Calculated properties

- Ag3TaTe4 (P-43m): r²SCAN+rVV10 volume 32.0 Å^3/atom
- Ti₅Ga₂(011) (Imma): DFT-PBEsol vacuum work function 3.93 eV
- KSi8As3 (C2/m): DFT-r2SCAN ΔHf -0.16 eV/atom
- CdIn₂GeN₄(110) (Pmn2₁): DFT-r2SCAN E_vac − E_VBM 5.25 eV
- Ca₁₂CuMg₅Ir₆O₃₆ (P1̄): DFT-r2SCAN ΔHf -2.25 eV/atom
- Cu₂InGaTe₂Se₂ (C2): DFT-HSE06 calculated min. direct gap 0.98 eV, calculated band gap in the presence of spin-orbit coupling 0.81 eV
- TaW7 (P4/mmm): DFT-r2SCAN elongation of the equilibrium morphology 1.01, Wulff shape flatness 1, average surface energy of the equilibrium crystal shape 3.62 J/m², 5 nm particle formation energy 0.400 eV/atom, degree of sphericity of the equilibrium crystal habit 0.96, contribution of {001} to the surface area of the equilibrium crystal shape (ECS) 0.0 %
- BaMn₄FeGaAs₂ (P4/mmm): DFT-r2SCAN volume 18.8 Å^3/atom
- KZr₂In₃ (I4/mmm): r²SCAN+rVV10 net magnetic moment μ 0.00 μ_B/atom
- AcCo₂Si₂(001) (P4/nmm): DFT-r2SCAN surface energy per unit area 1.33 J/m²
- HgTiO3 (C2/m): HSEsol calculated min. direct gap 3.51 eV, calculated band gap in the presence of spin-orbit coupling 3.52 eV, ρ 7.68 g/cm^3
- MgCd₂O₃ (P3̄m1): DFT-HSE06 calculated min. direct gap 1.70 eV, calculated band gap in the presence of spin-orbit coupling 1.69 eV
- Ba4Sc3TcO12 (Im-3m): r²SCAN, at 300 K with vibrations equilibrium volume at 300 K (r2SCAN + phonons) 14.18 Å^3/atom
- Ca₂MnAsN (P4/mmm): DFT-r2SCAN ρ 3.99 g/cm^3, formation energy ΔEcp relative to the most competing phases 10 meV/atom, E_coh 4.09 eV/atom
- Bi2Cr4O15 (C2): r²SCAN+rVV10 ρ 4.44 g/cm^3, formation energy ΔEcp relative to the most competing phases 55 meV/atom, E_coh 4.63 eV/atom
- Cs₅Mo₄SbO₁₆ (P1̄): DFT-r2SCAN elastic shear modulus 10 GPa, elastic modulus 26 GPa
- CdSnBi₂(110) (I4̄2d): r²SCAN+rVV10 vacuum work function 4.31 eV
- Al₃GeP₂ (I4̄m2): DFT-PBEsol ρ 2.79 g/cm^3, formation energy ΔEcp relative to the most competing phases 96 meV/atom, density of states at the Fermi energy 0.13 per eV per atom
- Sb₂O₃ (P2₁/c): r²SCAN+rVV10 volume 17.3 Å^3/atom [measured: Sb2O3 (Fd-3m): volume 17.17 Å³/atom (diffraction)]
- CaCoSi₂ (Pbcm): DFT-r2SCAN ΔHf -0.52 eV/atom
- La₄V₃O₁₂(PO₄) (P1), (11̄0) face: DFT-r2SCAN surface energy per unit area 0.55 J/m²
- CdAl₄As₂Se₄ (C222): DFT-HSE06 calculated min. direct gap 2.41 eV
- Cs₂RbIn₂AlSe₆ (C2): r²SCAN+rVV10 Wulff shape flatness 3.13, fractional area of the dominant set of symmetry-equivalent faces on the Wulff polyhedron 62 %, average surface energy of the equilibrium crystal shape 0.25 J/m²
- SiN (Cmc21): DFT-r2SCAN net magnetic moment μ 0.00 μ_B/atom